the RPA on formation and cohesion (on r2SCAN's orbitals) predicts that AuBe5-type Cu5Zr (remark: from hcp Zr) has a formation energy by the RPA of -0.12 eV per atom.

the RPA on formation and cohesion (on r2SCAN's orbitals) predicts that AlTeI in Pnnm has a formation energy by the RPA of -0.73 eV per atom and a cohesive energy by the RPA of 2.94 eV per atom.

the RPA on formation and cohesion (on r2SCAN's orbitals) gives monoclinic Mg2Si5N8 in Cc, #9 a formation energy by the RPA of -1.20 eV per atom and a cohesive energy by the RPA of 5.42 eV per atom.

the RPA on formation and cohesion (on r2SCAN's orbitals) gives monoclinic Ti8C3N4 in C2/m, #12 (remark: from hcp Ti) a formation energy by the RPA of -1.38 eV per atom.

the RPA on formation and cohesion (on r2SCAN's orbitals) predicts that tetragonal Zr3Te2 in I4/mmm, #139 (remark: from hcp Zr) has a formation energy by the RPA of -0.82 eV per atom.

the RPA on formation and cohesion (on r2SCAN's orbitals) predicts that orthorhombic FeVZr in Amm2, #38 (remark: from hcp Zr) has a formation energy by the RPA of -0.165 eV per atom.

the RPA on formation and cohesion (on r2SCAN's orbitals) gives TaMo7 in Immm a formation energy by the RPA of -0.07 eV per atom and a cohesive energy by the RPA of 6.62 eV per atom.

the RPA on formation and cohesion (on r2SCAN's orbitals) gives double perovskite lanthanum magnesium titanate (remark: from hcp Ti) a formation energy by the RPA of -3.51 eV per atom.

the RPA on formation and cohesion (on r2SCAN's orbitals) predicts that tetragonal dititanium nitride in P4/nmm, #129 (remark: from hcp Ti) has a formation energy by the RPA of -1.26 eV per atom. In experiments on Ti2N (P42/mnm), the formation enthalpy is -1.373 eV/atom (handbook value quoted as experimental).

the RPA on formation and cohesion (on r2SCAN's orbitals) gives orthorhombic MoTaB2 in Amm2, #38 a formation energy by the RPA of -0.69 eV per atom and a cohesive energy by the RPA of 7.09 eV per atom.

the RPA on formation and cohesion (on r2SCAN's orbitals) predicts that SrLaMgTaO6 in Pc has a formation energy by the RPA of -3.39 eV per atom.

the RPA on formation and cohesion (on r2SCAN's orbitals) gives monoclinic SnInF3 in Cm, #8 (remark: from white Sn) a formation energy by the RPA of -2.05 eV per atom.